DFT results

PBE gives VFe5Co4 (space group P4/mmm) (remark: doubtful) a computed E_gap of 0.00 eV.
PBEsol+SOC gives CuSbS2 (space group R-3m, #166) a computed E_gap of 0.00 eV. Measurements on CuSbS2 (Pnma) find a band gap of 1.5 eV.
MS2 predicts that BaSrOSe (space group P4/mmm, #123) (at 6 GPa) has a computed E_gap of 1.78 eV.
HSE06 gives B6P (space group R-3m, #166) (-0.5% uniaxial strain along [0001]) a computed E_gap of 3.22 eV. Experimentally, unstrained B6P (R-3m) has a band gap of 3.35 eV.
HSE06 gives InAlO3 (space group R-3c, #167) a computed E_gap of 3.59 eV.
LDA gives defect chalcopyrite ZnGa2S4 (space group I-4) a computed E_gap of 2.23 eV.
HSE06@PBE gives GeSi5 (space group Imm2, #44) a computed E_gap of 1.11 eV.
PBE0@PBE predicts that beta-tridymite SiO2 (space group P63/mmc, #194) (+2.4% uniaxial strain along [11-20], other dimensions held) has a computed E_gap of 7.88 eV. In experiments on unstrained SiO2 (phase not stated), the band gap is 9.0 eV (300 K).
r2SCAN predicts that InFeNAs (space group P3m1) has a computed E_gap of 0.00 eV.
HSE06 predicts that LaYO3 (space group P3m1, #156) has a computed E_gap of 5.56 eV.
LDA gives Ir2Cu (space group Fm-3m, #225) a computed E_gap of 0.00 eV.
HSE06@PBE gives Al4B4N7P (space group Pmm2, #25) a computed E_gap of 2.54 eV.
r2SCAN predicts that zinc-blende AlAs (space group F-43m, #216) (+4.5% uniaxial strain along [001], other dimensions held) has a computed E_gap of 1.72 eV. As measured, unstrained AlAs (zinc blende, F-43m) has a band gap of 2.2 eV (300 K).
HSE06@PBE predicts that TaMo2ReS8 (space group Pmm2, #25) (+2% biaxial strain in the (010) plane, other dimensions held) has a computed E_gap of 0.99 eV.
PBEsol predicts that Pb2HfZrO6 (space group I4mm) (+1% biaxial strain in the (110) plane) has a computed E_gap of 2.13 eV.
GW (G₀W₀@LDA) gives ZnSiN2 (space group P3m1) (+1% uniaxial strain along [0001]) a computed E_gap of 1.98 eV.
r2SCAN gives PtAg3 (space group Pm-3m, #221) (+2.25% biaxial strain in the (001) plane) a computed E_gap of 0.00 eV.
PBEsol predicts that ordered Mg0.5Hg0.5O (space group P3m1, #156) has a computed E_gap of 0.00 eV.
PBE0@PBE predicts that ordered Cd0.5Hg0.5S (space group Pmm2, #25) (-3% biaxial strain in the (100) plane) has a computed E_gap of 1.67 eV.
HSE06 gives Na2Ge2Se5 (space group Cmcm, #63) (-2.4% uniaxial strain along [010], other dimensions held) a computed E_gap of 2.52 eV.
r2SCAN predicts that RuAl2N3 (space group Pmmn, #59) has a computed E_gap of 0.00 eV.
GW (G₀W₀@PBE) gives cinnabar (HgS) (-2.25% biaxial strain in the (10-10) plane, other dimensions held) a computed E_gap of 1.72 eV. As measured, unstrained HgS (cinnabar (alpha), P3121) has a band gap of 2.1 eV (direct).
PBE+D3(BJ) gives NiAs-type AlP (space group P63/mmc) a computed E_gap of 0.00 eV. In the lab, AlP (F-43m) shows a band gap of 2.45 eV (300 K, indirect).
r2SCAN+rVV10 gives α-GeTe (space group R3m, #160) (+3% biaxial strain in the (0001) plane) a computed E_gap of 0.65 eV. Measurements on unstrained GeTe (distorted rock salt, R3m) find a band gap of 0.6 eV.